Simulation summary

We ran WC on Cu2Pt in Fd-3m and found that its calculated energy gap is 0.00 eV. When Al3BN4 in P-43m, #215 is calculated with HSE06, the calculated Eg^dir is 4.644 eV. We ran r2SCAN on zinc telluride in R3m, #160 and found that its κl,avg (300 K) is 15.06 W/(m·K), its in-plane (⊥ c) lattice thermal conductivity at 300 K is 15.51 W/(m·K) and its isotopically pure lattice thermal conductivity κ_pure at 300 K, averaged over x, y and z is 15.60 W/(m·K). In the lab, ZnTe (F-43m) shows a thermal conductivity of 13.21 W/(m K) (295 K, photopyroelectric diffusivity and effusivity). In the lab, ZnTe (cubic, F-43m) shows a thermal conductivity of 0.18 W/(cm K) (300 K). When Ir4Pd2InGa5 in I4/mmm, #139 is calculated with PBEsol, the bulk modulus B0 is 201 GPa.